Relaxed structures from a DFT study of interstitial Co in LaAlO3 (R-3c)

They can include metastable forms and reference structures, such as a clean host or a free molecule. Learned potentials proposed many of the starting structures, and made any amorphous part.

A periodic cell (Al16CoLa16O48, charge +5, net moment 2 μB), relaxed in HSE06:
81
Lattice="-5.3688 3.0997 8.7405 -5.3688 -3.0997 -8.7405 0 -6.1993 8.7405" pbc="T T T"
La -5.371 -3.128 -5.462
Al -8.036 -1.568 -4.373
O -5.289 -4.614 -3.298
O -4.09 -2.192 -3.291
O -6.79 -2.357 -3.168
Al -5.401 -3.119 -2.232
La -2.23 -1.292 -1.433
La -5.416 -6.212 -1.131
O -3.933 -3.725 -1.097
La -8.094 -1.576 -1.094
O -6.617 -3.997 -1.02
O -5.34 -1.629 -0.984
Co -4.027 -2.326 -0.001
O -5.334 -7.699 1.026
O -4.131 -5.329 1.04
O -2.714 -3.023 0.981
O -1.437 -0.656 1.017
O -8.117 -3.083 1.079
O -4.121 -0.927 1.095
O -6.798 -0.701 1.086
O -6.86 -5.495 1.234
O -9.494 -0.798 1.179
La -5.824 -3.359 1.43
Al -5.386 -6.285 2.211
Al -8.119 -1.514 2.206
Al -2.654 -1.534 2.229
O -3.936 -6.912 3.193
O -1.264 -2.296 3.165
O -6.608 -7.146 3.317
La -8.192 -4.686 3.349
La -2.67 -4.635 3.295
O -3.965 -2.459 3.288
O -9.348 -2.424 3.316
O -6.709 -2.283 3.312
O -8.134 -0.025 3.314
La -5.36 -0.023 3.337
O -2.765 -0.038 3.295
O -5.476 -4.711 3.387
Al -5.338 -3.083 4.434
Al -0.018 -3.084 4.37
O -7.998 -6.159 5.404
La -5.385 -6.217 5.444
O -2.579 -6.14 5.35
O -1.446 -3.705 5.42
La -8.065 -1.529 5.401
O -5.289 -1.528 5.423
O -6.714 0.73 5.425
O -4.074 0.87 5.422
O -9.481 -3.936 5.532
O -4.118 -3.94 5.545
O -6.806 -3.74 5.517
La -2.682 -1.525 5.461
Al -2.668 -4.567 6.526
Al -5.305 -0.04 6.531
Al -8.056 -4.688 6.576
O -1.194 -5.356 7.503
O -6.613 -5.406 7.576
La -5.334 -3.071 7.627
O -3.929 -0.755 7.559
O -9.271 -5.518 7.702
O -3.923 -5.524 7.697
O -2.721 -3.153 7.712
O -8.131 -3.091 7.676
O -6.625 -0.852 7.652
O -5.305 1.53 7.658
Al -5.439 -6.19 8.748
Al -7.984 -1.562 8.73
Al -2.738 -1.59 8.718
Al -10.684 -6.162 8.76
O -5.292 -4.66 9.801
O -4.151 -2.234 9.776
La -5.327 0.023 9.833
La -8.089 -4.682 9.85
La -2.639 -4.64 9.868
O -6.809 -2.346 9.902
Al -5.367 -3.065 10.903
O -3.943 -3.817 11.946
O -6.618 -4.012 11.961
O -5.426 -1.594 12.074
Al -8.085 -4.67 13.044
La -5.233 -3.066 14.128

A periodic cell (Al16CoLa16O48, charge +5), relaxed in DD-RSH-CAM with forces of up to 0.10 eV/Å left:
81
Lattice="-5.3688 3.0997 8.7405 -5.3688 -3.0997 -8.7405 0 -6.1993 8.7405" pbc="T T T"
La -5.342 -3.089 -5.443
Al -8.022 -1.567 -4.365
O -5.316 -4.627 -3.262
O -4.067 -2.226 -3.3
O -6.768 -2.35 -3.166
Al -5.388 -3.112 -2.219
La -2.232 -1.285 -1.436
La -5.375 -6.194 -1.071
O -3.944 -3.722 -1.072
La -8.071 -1.557 -1.088
O -6.63 -3.957 -0.995
O -5.298 -1.614 -0.986
Co -4.021 -2.322 0.011
O -2.743 -3.029 1.008
O -1.407 -0.7 1.008
O -5.346 -7.725 1.069
O -4.138 -5.332 1.074
O -8.122 -3.102 1.121
O -4.092 -0.917 1.092
O -6.779 -0.73 1.07
O -6.857 -5.502 1.229
O -9.469 -0.804 1.173
La -5.806 -3.397 1.437
Al -5.367 -6.274 2.221
Al -8.104 -1.506 2.212
Al -2.651 -1.535 2.237
O -3.94 -6.932 3.211
O -1.271 -2.293 3.191
O -6.612 -7.1 3.347
La -2.678 -4.665 3.292
O -9.355 -2.375 3.344
O -3.967 -2.42 3.32
O -6.71 -2.291 3.314
O -8.082 -0.011 3.305
La -5.376 0.014 3.318
O -2.714 -0.022 3.277
La -8.162 -4.708 3.367
O -5.442 -4.707 3.38
Al -5.353 -3.097 4.449
Al -0.017 -3.079 4.382
O -8.032 -6.173 5.44
La -5.366 -6.2 5.443
O -2.595 -6.142 5.379
O -1.427 -3.748 5.415
O -6.697 0.748 5.447
O -4.051 0.818 5.408
O -9.466 -3.93 5.524
O -4.099 -3.917 5.544
O -6.785 -3.79 5.48
La -8.032 -1.535 5.456
O -5.325 -1.54 5.453
La -2.689 -1.531 5.483
Al -2.675 -4.575 6.537
Al -5.301 -0.041 6.543
Al -8.038 -4.648 6.589
O -1.193 -5.349 7.537
O -6.605 -5.406 7.587
O -3.937 -0.746 7.582
O -5.285 1.558 7.634
O -9.267 -5.481 7.723
O -3.903 -5.518 7.677
O -8.098 -3.086 7.675
La -5.361 -3.07 7.658
O -2.701 -3.128 7.69
O -6.628 -0.813 7.684
Al -8.019 -1.592 8.748
Al -2.744 -1.59 8.727
Al -10.664 -6.158 8.773
Al -5.393 -6.157 8.752
O -5.309 -4.658 9.813
O -4.143 -2.262 9.778
La -5.334 -0.006 9.832
La -8.054 -4.644 9.855
La -2.667 -4.631 9.854
O -6.803 -2.333 9.912
Al -5.371 -3.098 10.907
O -6.628 -3.96 12.008
O -3.942 -3.825 11.966
O -5.379 -1.572 12.06
Al -8.057 -4.652 13.044
La -5.245 -3.078 14.107

A periodic cell (Al16CoLa16O48, charge +5, net moment 4 μB), relaxed in DD-RSH-CAM:
81
Lattice="-5.3688 3.0997 8.7405 -5.3688 -3.0997 -8.7405 0 -6.1993 8.7405" pbc="T T T"
La -5.351 -3.047 -5.428
Al -8.033 -1.587 -4.35
O -5.302 -4.628 -3.274
O -4.07 -2.231 -3.304
O -6.766 -2.341 -3.16
Al -5.385 -3.121 -2.228
La -2.158 -1.314 -1.425
La -5.359 -6.207 -1.075
O -3.944 -3.708 -1.067
La -8.081 -1.554 -1.104
O -6.626 -3.985 -1.006
O -5.281 -1.574 -0.994
Co -4.014 -2.3 0.019
Al -5.478 0.02 0.058
O -2.722 -3.02 1.008
O -1.432 -0.673 0.99
O -5.335 -7.716 1.079
O -4.138 -5.321 1.077
O -8.127 -3.086 1.092
O -4.118 -0.908 1.113
O -6.799 -0.71 1.079
O -6.852 -5.503 1.226
O -9.505 -0.825 1.223
La -5.828 -3.389 1.445
Al -5.353 -6.253 2.215
Al -8.068 -1.464 2.166
Al -2.62 -1.527 2.234
O -3.944 -6.913 3.222
O -1.173 -2.281 3.157
O -6.628 -7.082 3.344
La -2.696 -4.667 3.289
O -9.373 -2.366 3.312
O -3.95 -2.433 3.324
O -6.805 -2.316 3.32
O -8.094 -0.009 3.306
La -5.368 0.018 3.33
O -2.694 -0.038 3.3
La -8.142 -4.775 3.375
O -5.454 -4.703 3.372
Al -0.048 -3.107 4.422
Al -5.36 -3.116 4.462
O -8.046 -6.179 5.436
La -5.395 -6.186 5.429
O -2.633 -6.142 5.432
O -1.435 -3.727 5.411
O -5.336 -1.534 5.426
O -6.683 0.747 5.439
O -4.051 0.817 5.414
O -9.437 -3.89 5.479
O -6.764 -3.796 5.497
La -7.997 -1.52 5.508
La -2.694 -1.532 5.469
O -4.097 -3.926 5.563
Al -2.622 -4.559 6.495
Al -5.278 -0.045 6.52
Al -8.026 -4.636 6.588
O -1.181 -5.361 7.51
O -6.61 -5.421 7.583
La -5.397 -3.062 7.634
O -3.938 -0.784 7.558
O -5.254 1.537 7.648
O -9.269 -5.476 7.729
O -3.915 -5.522 7.702
O -2.743 -3.201 7.731
O -8.11 -3.072 7.674
O -6.633 -0.808 7.666
Al -2.747 -1.605 8.723
Al -10.67 -6.156 8.786
Al -8.039 -1.594 8.761
La -8.075 -4.611 9.848
O -5.264 -4.649 9.755
O -4.142 -2.244 9.792
La -5.344 -0.04 9.78
La -2.622 -4.642 9.907
O -6.804 -2.331 9.905
Al -5.373 -3.095 10.906
O -6.632 -3.964 12.003
O -3.948 -3.859 11.96
O -5.378 -1.582 12.076
Al -8.059 -4.653 13.05
La -5.233 -3.058 14.108

A periodic cell (Al16CoLa16O48, charge +4, net moment 3 μB), relaxed in DD-RSH-CAM:
81
Lattice="-5.3688 3.0997 8.7405 -5.3688 -3.0997 -8.7405 0 -6.1993 8.7405" pbc="T T T"
La -5.338 -3.119 -5.445
Al -5.374 -6.174 -4.365
Al -8.033 -1.575 -4.354
O -5.294 -4.615 -3.286
O -4.092 -2.203 -3.313
O -6.788 -2.355 -3.148
Al -5.389 -3.115 -2.234
La -2.15 -1.328 -1.429
La -5.355 -6.211 -1.087
O -3.928 -3.694 -1.091
La -8.087 -1.556 -1.085
O -6.609 -4.01 -1.005
O -5.302 -1.577 -0.993
Co -4.022 -2.297 0.006
O -2.727 -3.01 0.99
O -1.438 -0.659 0.998
O -5.333 -7.703 1.056
O -4.15 -5.305 1.068
O -8.113 -3.087 1.091
O -4.136 -0.921 1.12
O -6.827 -0.695 1.076
O -6.87 -5.502 1.247
O -9.501 -0.805 1.201
La -5.812 -3.396 1.449
Al -5.358 -6.259 2.218
Al -8.111 -1.508 2.217
Al -2.645 -1.532 2.241
O -3.925 -6.908 3.202
O -1.244 -2.285 3.162
O -6.599 -7.131 3.342
La -2.679 -4.651 3.287
O -3.94 -2.457 3.328
O -9.328 -2.405 3.343
O -6.69 -2.268 3.302
O -8.109 -0.013 3.315
La -5.385 0 3.332
O -2.732 -0.035 3.3
La -8.168 -4.673 3.384
O -5.46 -4.716 3.382
Al -5.351 -3.108 4.454
O -8.022 -6.169 5.428
La -5.404 -6.197 5.416
O -2.614 -6.142 5.42
O -1.433 -3.704 5.405
La -8.036 -1.564 5.429
O -5.305 -1.539 5.442
O -6.702 0.719 5.444
O -4.069 0.842 5.41
O -9.479 -3.93 5.542
O -6.793 -3.768 5.477
La -2.684 -1.532 5.454
O -4.114 -3.946 5.575
Al -2.614 -4.562 6.486
Al -5.276 -0.052 6.532
Al -8.031 -4.639 6.591
O -1.168 -5.367 7.496
O -6.59 -5.399 7.571
La -5.399 -3.039 7.64
O -3.909 -0.772 7.55
O -9.249 -5.499 7.736
O -3.906 -5.546 7.71
O -2.753 -3.22 7.742
O -8.111 -3.076 7.679
O -6.609 -0.82 7.687
O -5.261 1.534 7.653
Al -2.744 -1.607 8.725
Al -10.665 -6.151 8.779
Al -5.488 -6.175 8.804
Al -8.027 -1.589 8.752
O -5.261 -4.646 9.762
O -4.161 -2.224 9.779
La -8.076 -4.631 9.854
La -2.623 -4.626 9.928
O -6.819 -2.34 9.92
La -5.322 0.004 9.857
Al -5.37 -3.099 10.902
O -6.616 -3.981 12.013
O -3.93 -3.82 11.954
O -5.394 -1.58 12.069
Al -8.061 -4.65 13.049
La -5.227 -3.055 14.105

A periodic cell (Al16CoLa16O48, charge +3, net moment 2 μB), relaxed in DD-RSH-CAM:
81
Lattice="-5.3688 3.0997 8.7405 -5.3688 -3.0997 -8.7405 0 -6.1993 8.7405" pbc="T T T"
La -5.347 -3.106 -5.454
Al -5.379 -6.175 -4.36
Al -8.029 -1.572 -4.364
O -5.295 -4.614 -3.277
O -4.1 -2.19 -3.312
O -6.8 -2.368 -3.146
Al -5.396 -3.116 -2.225
La -2.228 -1.251 -1.435
La -5.368 -6.212 -1.087
O -3.913 -3.709 -1.1
La -8.074 -1.547 -1.08
O -6.6 -3.991 -0.988
O -5.32 -1.626 -0.978
Co -4.02 -2.324 0.008
O -2.72 -3.021 0.995
O -1.44 -0.656 1.004
O -5.331 -7.712 1.055
O -4.164 -5.3 1.062
O -8.114 -3.097 1.105
O -4.127 -0.938 1.117
O -6.815 -0.695 1.055
O -9.503 -0.819 1.199
O -6.878 -5.503 1.252
La -5.811 -3.397 1.452
Al -5.362 -6.271 2.219
Al -8.108 -1.511 2.216
Al -2.643 -1.531 2.242
O -3.914 -6.911 3.191
O -1.239 -2.279 3.163
La -2.677 -4.655 3.304
O -3.939 -2.457 3.329
O -6.681 -2.259 3.299
O -8.11 -0.012 3.309
La -5.382 0.007 3.315
O -2.743 -0.033 3.294
O -6.586 -7.137 3.352
La -8.166 -4.687 3.388
O -5.463 -4.715 3.385
O -9.32 -2.409 3.357
Al -5.358 -3.1 4.453
O -8.016 -6.168 5.43
O -2.576 -6.132 5.373
O -1.454 -3.709 5.406
La -8.026 -1.555 5.442
O -5.299 -1.536 5.449
O -4.087 0.86 5.401
La -5.362 -6.192 5.453
O -9.491 -3.94 5.55
O -6.807 -3.757 5.468
La -2.692 -1.541 5.47
O -6.726 0.711 5.458
O -4.126 -3.936 5.567
Al -2.678 -4.576 6.538
Al -5.3 -0.037 6.542
Al -8.032 -4.641 6.588
O -1.161 -5.344 7.505
O -6.578 -5.397 7.559
La -5.36 -3.095 7.648
O -3.905 -0.729 7.558
O -9.237 -5.512 7.739
O -3.876 -5.547 7.696
O -8.106 -3.094 7.687
O -2.709 -3.136 7.703
O -6.593 -0.852 7.702
O -5.294 1.549 7.652
Al -5.391 -6.143 8.746
Al -2.742 -1.589 8.722
Al -10.667 -6.159 8.776
Al -8.017 -1.604 8.752
La -8.049 -4.652 9.85
O -5.302 -4.653 9.811
La -2.672 -4.635 9.845
O -4.171 -2.235 9.759
La -5.334 0 9.837
O -6.83 -2.351 9.939
Al -5.376 -3.107 10.91
O -3.918 -3.807 11.948
O -6.601 -3.991 12.03
O -5.392 -1.579 12.068
Al -8.05 -4.647 13.045
La -5.242 -3.061 14.109

A periodic cell (Al16CoLa16O48, charge +2, net moment 1 μB), relaxed in DD-RSH-CAM with forces of up to 0.10 eV/Å left:
81
Lattice="-5.3688 3.0997 8.7405 -5.3688 -3.0997 -8.7405 0 -6.1993 8.7405" pbc="T T T"
La -5.358 -3.108 -5.45
Al -5.38 -6.177 -4.36
Al -8.028 -1.57 -4.363
O -5.326 -4.6 -3.308
O -4.103 -2.182 -3.32
O -6.804 -2.36 -3.135
Al -5.376 -3.114 -2.203
La -2.265 -1.28 -1.408
O -3.903 -3.784 -1.163
La -5.355 -6.19 -1.084
La -8.05 -1.551 -1.075
O -6.598 -4.004 -0.988
O -5.354 -1.614 -0.995
Co -4.019 -2.324 0.008
O -5.34 -7.699 1.038
O -2.685 -3.034 1.012
O -1.441 -0.645 1.005
O -4.172 -5.297 1.062
O -8.106 -3.081 1.09
O -6.83 -0.681 1.059
O -4.137 -0.864 1.18
O -9.515 -0.814 1.213
O -6.882 -5.496 1.26
La -5.774 -3.367 1.425
Al -5.366 -6.263 2.218
Al -8.11 -1.513 2.217
Al -2.663 -1.533 2.22
O -3.905 -6.912 3.176
O -1.235 -2.288 3.151
La -2.681 -4.644 3.288
O -3.936 -2.466 3.338
O -6.674 -2.26 3.287
O -8.107 -0.023 3.324
La -5.37 -0.005 3.295
O -2.714 -0.047 3.325
O -6.577 -7.139 3.356
La -8.154 -4.682 3.377
O -5.45 -4.714 3.388
O -9.316 -2.419 3.357
Al -5.361 -3.102 4.452
O -8.024 -6.157 5.415
O -2.59 -6.133 5.369
O -1.463 -3.707 5.401
O -5.302 -1.525 5.433
O -4.093 0.872 5.4
La -5.36 -6.204 5.469
O -6.814 -3.748 5.466
La -8.038 -1.544 5.462
La -2.683 -1.537 5.467
O -6.735 0.712 5.47
O -9.5 -3.925 5.573
O -4.134 -3.935 5.581
Al -2.673 -4.584 6.54
Al -5.299 -0.035 6.54
Al -8.032 -4.642 6.588
O -6.571 -5.406 7.546
O -1.158 -5.351 7.497
O -3.893 -0.733 7.545
O -3.868 -5.55 7.695
O -9.231 -5.529 7.739
O -8.082 -3.123 7.717
La -5.366 -3.101 7.652
O -2.7 -3.148 7.719
O -6.579 -0.866 7.699
O -5.301 1.534 7.668
Al -8.033 -1.582 8.744
Al -2.737 -1.586 8.728
Al -10.672 -6.161 8.769
Al -5.375 -6.166 8.753
La -2.684 -4.658 9.841
La -8.042 -4.645 9.846
O -5.326 -4.624 9.781
O -4.177 -2.219 9.759
La -5.358 0.002 9.832
O -6.837 -2.342 9.952
Al -5.377 -3.105 10.909
O -3.908 -3.822 11.925
O -6.595 -3.999 12.031
O -5.385 -1.59 12.083
Al -8.047 -4.646 13.046
La -5.254 -3.065 14.121

A periodic cell (Al16CoLa16O48, charge +1), relaxed in DD-RSH-CAM:
81
Lattice="-5.3688 3.0997 8.7405 -5.3688 -3.0997 -8.7405 0 -6.1993 8.7405" pbc="T T T"
La -5.377 -3.11 -5.466
O -5.282 -4.579 -3.362
O -4.094 -2.148 -3.286
O -6.798 -2.369 -3.203
Al -5.384 -3.102 -2.209
La -2.36 -1.331 -1.379
O -3.947 -3.835 -1.182
La -5.367 -6.182 -1.102
O -6.644 -4.042 -1.083
La -8.055 -1.56 -1.098
O -5.479 -1.602 -1.029
Co -4.034 -2.324 -0.012
O -5.291 -7.675 0.987
O -8.071 -3.047 1.019
O -2.59 -3.045 1.007
O -4.144 -5.273 1.105
O -6.818 -0.63 1.102
O -1.425 -0.605 1.059
O -6.86 -5.487 1.197
O -9.502 -0.797 1.176
O -4.122 -0.813 1.158
La -5.708 -3.317 1.355
Al -5.382 -6.249 2.195
Al -8.115 -1.52 2.196
Al -2.685 -1.546 2.186
O -3.947 -6.919 3.189
La -2.696 -4.64 3.249
O -1.27 -2.278 3.181
O -6.627 -7.17 3.265
La -8.147 -4.675 3.323
O -9.352 -2.471 3.271
O -3.974 -2.5 3.264
O -6.698 -2.268 3.27
O -8.176 -0.053 3.348
O -2.787 -0.069 3.34
La -5.378 -0.013 3.259
O -5.513 -4.726 3.383
Al -5.378 -3.1 4.419
Al -0.023 -3.082 4.362
Al -2.677 1.533 4.356
O -2.557 -6.121 5.334
O -7.975 -6.133 5.363
O -5.263 -1.495 5.37
La -2.693 -1.535 5.446
O -6.738 0.72 5.446
O -4.086 0.924 5.447
La -5.373 -6.209 5.469
O -9.491 -3.924 5.526
O -4.123 -3.928 5.529
O -6.801 -3.702 5.499
O -1.444 -3.675 5.453
La -8.06 -1.535 5.457
Al -2.688 -4.598 6.523
Al -5.323 -0.028 6.522
Al -8.047 -4.64 6.564
O -1.21 -5.359 7.521
O -3.937 -0.751 7.543
O -9.281 -5.574 7.647
O -3.924 -5.576 7.613
O -6.619 -5.385 7.562
La -5.377 -3.105 7.639
O -6.621 -0.918 7.615
O -8.157 -3.15 7.728
O -2.778 -3.173 7.731
O -5.366 1.499 7.698
Al -10.695 -6.167 8.745
Al -5.385 -6.182 8.728
Al -8.053 -1.565 8.731
Al -2.743 -1.581 8.712
O -5.28 -4.596 9.729
La -2.704 -4.664 9.822
La -8.059 -4.641 9.821
O -4.155 -2.173 9.812
La -5.381 0.01 9.815
O -6.817 -2.362 9.895
Al -5.391 -3.107 10.895
O -3.948 -3.823 11.935
O -6.637 -4.045 11.959
O -5.465 -1.615 12.096
Al -8.06 -4.647 13.039
La -5.294 -3.071 14.135

A periodic cell (Al16CoLa16O48, net moment 1 μB), relaxed in DD-RSH-CAM:
81
Lattice="-5.3688 3.0997 8.7405 -5.3688 -3.0997 -8.7405 0 -6.1993 8.7405" pbc="T T T"
La -5.377 -3.11 -5.455
O -5.3 -4.583 -3.371
O -4.1 -2.165 -3.289
O -6.805 -2.39 -3.211
Al -5.374 -3.103 -2.193
La -2.404 -1.372 -1.323
O -3.94 -3.946 -1.243
La -5.348 -6.176 -1.089
O -6.635 -4.039 -1.078
La -8.043 -1.561 -1.094
O -5.551 -1.543 -1.102
Co -4.029 -2.326 -0.002
O -5.287 -7.682 1
O -8.056 -3.044 1.025
O -4.129 -5.289 1.104
O -2.504 -3.107 1.097
O -6.814 -0.628 1.1
O -1.419 -0.614 1.075
O -6.847 -5.49 1.201
O -9.501 -0.807 1.188
O -4.114 -0.706 1.24
La -5.649 -3.281 1.321
Al -5.372 -6.244 2.2
Al -8.099 -1.523 2.201
Al -2.681 -1.55 2.19
O -3.932 -6.919 3.195
La -2.687 -4.637 3.246
O -1.248 -2.262 3.207
O -6.614 -7.159 3.281
La -8.108 -4.672 3.317
O -9.328 -2.481 3.287
O -3.954 -2.49 3.286
O -6.677 -2.258 3.27
La -5.366 -0.015 3.276
O -5.488 -4.722 3.385
O -8.166 -0.051 3.35
O -2.755 -0.07 3.368
Al -5.369 -3.102 4.419
Al -0.014 -3.085 4.372
Al -2.672 1.531 4.365
O -7.968 -6.137 5.375
O -2.567 -6.13 5.353
O -5.257 -1.502 5.387
La -5.366 -6.216 5.491
O -9.492 -3.928 5.544
O -4.122 -3.933 5.543
O -6.803 -3.709 5.487
O -1.441 -3.692 5.456
La -8.056 -1.539 5.464
La -2.68 -1.539 5.452
O -6.747 0.706 5.468
O -4.095 0.93 5.451
Al -2.682 -4.608 6.537
Al -5.323 -0.03 6.537
Al -8.041 -4.643 6.573
O -1.207 -5.362 7.536
O -3.924 -5.562 7.635
O -6.613 -5.356 7.572
O -6.61 -0.924 7.636
O -3.923 -0.746 7.55
O -9.279 -5.582 7.657
O -8.129 -3.173 7.746
O -2.765 -3.17 7.737
La -5.374 -3.109 7.651
O -5.368 1.491 7.713
Al -5.376 -6.188 8.737
Al -8.048 -1.563 8.741
Al -2.726 -1.576 8.724
Al -10.697 -6.176 8.754
O -5.295 -4.579 9.733
La -2.704 -4.676 9.828
La -8.05 -4.641 9.827
O -4.143 -2.171 9.821
La -5.38 0.005 9.83
O -6.81 -2.395 9.906
Al -5.382 -3.109 10.906
O -3.932 -3.825 11.934
O -6.621 -4.043 11.99
O -5.454 -1.615 12.103
Al -8.054 -4.65 13.059
La -5.316 -3.08 14.161

A periodic cell (Al16CoLa16O48, charge -1), relaxed in DD-RSH-CAM with forces of up to 0.13 eV/Å left:
81
Lattice="-5.3688 3.0997 8.7405 -5.3688 -3.0997 -8.7405 0 -6.1993 8.7405" pbc="T T T"
La -5.373 -3.093 -5.425
Al -5.378 -6.174 -4.357
O -6.787 -2.523 -3.364
O -4.079 -2.175 -3.28
O -5.189 -4.645 -3.24
Al -5.358 -3.036 -2.136
O -5.805 -1.355 -1.356
La -2.5 -1.366 -1.354
La -5.356 -6.159 -1.09
O -6.644 -3.973 -1.065
O -3.919 -3.88 -1.146
La -8.102 -1.545 -1.112
Al -5.354 -9.286 0.014
Al -5.368 -0.057 -0.044
Co -3.781 -2.437 0.115
O -5.256 -7.722 1.051
O -6.803 -5.513 1.121
O -4.088 -5.334 1.106
O -8.068 -3.091 1.087
O -9.465 -0.836 1.126
O -6.782 -0.692 1.093
O -1.388 -0.644 1.122
La -5.647 -3.206 1.247
O -4.079 -0.843 1.163
O -2.348 -3.256 1.302
Al -5.366 -6.226 2.184
Al -8.101 -1.529 2.202
Al -2.656 -1.549 2.226
O -3.964 -6.893 3.249
La -5.362 -0.022 3.249
O -6.65 -7.108 3.257
La -8.089 -4.652 3.302
O -5.5 -4.681 3.329
La -2.714 -4.649 3.264
O -9.345 -2.447 3.29
O -3.949 -2.444 3.312
O -6.677 -2.218 3.296
O -8.192 -0.016 3.293
O -2.858 0.018 3.267
O -1.265 -2.126 3.355
Al -5.363 -3.092 4.405
Al -2.682 1.538 4.359
O -2.526 -6.131 5.361
O -9.47 -4.022 5.44
O -5.241 -1.531 5.437
O -6.751 0.664 5.429
O -7.902 -6.193 5.456
La -5.394 -6.19 5.457
O -4.1 -3.961 5.489
O -6.787 -3.743 5.471
O -1.407 -3.711 5.485
La -8.059 -1.537 5.496
La -2.675 -1.532 5.456
O -4.091 0.91 5.46
Al -2.684 -4.597 6.537
Al -5.346 -0.027 6.546
Al -8.053 -4.641 6.566
O -9.335 -5.549 7.634
O -3.969 -5.529 7.613
O -1.269 -5.326 7.614
O -8.23 -3.116 7.636
O -6.614 -0.932 7.647
O -3.945 -0.706 7.598
O -6.667 -5.202 7.71
La -5.363 -3.128 7.664
O -2.8 -3.117 7.677
O -5.411 1.515 7.682
Al -2.727 -1.57 8.728
Al -8.022 -1.605 8.752
La -8.052 -4.672 9.803
O -5.179 -4.691 9.847
La -2.695 -4.69 9.828
O -6.771 -2.557 9.78
O -4.12 -2.216 9.824
La -5.355 0.016 9.818
Al -5.379 -3.125 10.904
O -6.635 -4.03 11.986
O -3.959 -3.721 12.032
O -5.544 -1.553 12.015
Al -8.053 -4.651 13.048
La -5.339 -3.085 14.161

A periodic cell (Al16CoLa16O48, charge -1), relaxed in DD-RSH-CAM:
81
Lattice="-5.3688 3.0997 8.7405 -5.3688 -3.0997 -8.7405 0 -6.1993 8.7405" pbc="T T T"
La -5.382 -3.116 -5.45
O -5.306 -4.582 -3.359
O -4.075 -2.18 -3.278
O -6.776 -2.383 -3.229
Al -5.37 -3.098 -2.183
La -2.346 -1.332 -1.372
O -3.962 -3.97 -1.229
La -5.353 -6.182 -1.085
O -6.662 -4.019 -1.091
La -8.053 -1.56 -1.089
O -5.549 -1.542 -1.105
Co -4.028 -2.325 -0.003
O -5.264 -7.703 1.031
O -8.096 -3.046 1.021
O -4.108 -5.31 1.123
O -2.504 -3.113 1.105
O -6.795 -0.65 1.117
O -1.392 -0.633 1.089
O -6.822 -5.519 1.152
O -9.476 -0.792 1.174
O -4.089 -0.684 1.227
La -5.71 -3.317 1.365
Al -5.366 -6.258 2.203
Al -2.684 -1.55 2.185
Al -8.108 -1.517 2.205
O -3.953 -6.931 3.216
O -1.278 -2.264 3.23
O -6.634 -7.148 3.269
La -8.123 -4.681 3.321
La -2.687 -4.636 3.251
O -3.98 -2.471 3.274
O -9.361 -2.442 3.278
O -6.704 -2.251 3.312
O -8.17 -0.04 3.337
La -5.365 -0.018 3.271
O -5.476 -4.734 3.395
O -2.748 -0.067 3.36
Al -5.368 -3.1 4.429
Al -0.018 -3.076 4.372
Al -2.668 1.526 4.367
O -2.58 -6.119 5.343
O -7.95 -6.159 5.408
O -5.251 -1.513 5.4
La -2.67 -1.537 5.449
O -6.719 0.697 5.427
La -5.364 -6.215 5.484
O -9.466 -3.889 5.538
O -4.099 -3.919 5.519
O -6.772 -3.727 5.518
O -1.42 -3.703 5.469
La -8.059 -1.536 5.465
O -4.063 0.891 5.46
Al -2.688 -4.593 6.534
Al -5.316 -0.036 6.533
Al -8.039 -4.643 6.579
O -3.948 -5.541 7.614
O -6.634 -5.37 7.601
O -1.232 -5.334 7.585
O -6.629 -0.905 7.62
O -3.948 -0.761 7.564
O -9.297 -5.552 7.657
O -8.121 -3.167 7.741
La -5.38 -3.114 7.658
O -2.789 -3.149 7.705
O -5.329 1.492 7.716
Al -5.37 -6.199 8.735
Al -8.052 -1.559 8.741
Al -2.737 -1.583 8.713
Al -10.688 -6.17 8.765
O -5.302 -4.591 9.736
La -2.701 -4.67 9.821
La -8.041 -4.639 9.822
O -4.127 -2.203 9.82
La -5.374 0.005 9.83
O -6.789 -2.388 9.875
Al -5.386 -3.111 10.897
O -3.958 -3.861 11.939
O -6.648 -4.027 11.963
O -5.47 -1.592 12.069
Al -8.056 -4.652 13.048
La -5.3 -3.068 14.156
